DFT results

## IrPtGe (space group F-43m)
SCAN results
volume: 15 Å³ per atom

## RaS2 (space group C2/c), (001)-plane biaxial strain: -0.8%
HISS results
volume: 31 Å³ per atom

## Au2CdSiSeS2Te (space group Cm)
DFT (LDA) results
remark: doubtful: it relaxed to a cell whose proportions differ from the given one's by over 8%
volume: 23 Å³ per atom

## La6AlInC2 (space group Fm-3m)
N12-SX results
volume: 29 Å³ per atom

## Y3ScAu4 (space group P4/mmm)
DFT (r2SCAN) results
volume: 22 Å³ per atom

## Mg4ZnCdSe6 (space group C2/m)
WC results
volume: 21 Å³ per atom

## monoclinic wolframite ScNbO4, -2% strain applied along the [001] axis
DFT (r2SCAN) results
volume: 12 Å³ per atom

## KBe2BO3F2 (space group R32), (10-10)-plane biaxial strain: -0.75%
DFT (r2SCAN) results
volume: 11 Å³ per atom
measured: unstrained KBe2BO3F2 (R32): volume 11.78 Å³/atom (diffraction)

## CaSnSeTe (space group Pmm2)
DFT (r2SCAN) results
volume: 31 Å³ per atom

## Al2S2BrI (space group Pmm2)
MACE-MPA-0+D3(BJ) (machine-learned potential) results
volume: 24 Å³ per atom

## ordered Cd0.8Zn0.2S (space group I-4m2)
rev-vdW-DF2 results
volume: 25 Å³ per atom

## NaZnSeH (space group R-3m), (11-20)-plane biaxial strain: +0.75%
DFT-PBEsol results
volume: 18 Å³ per atom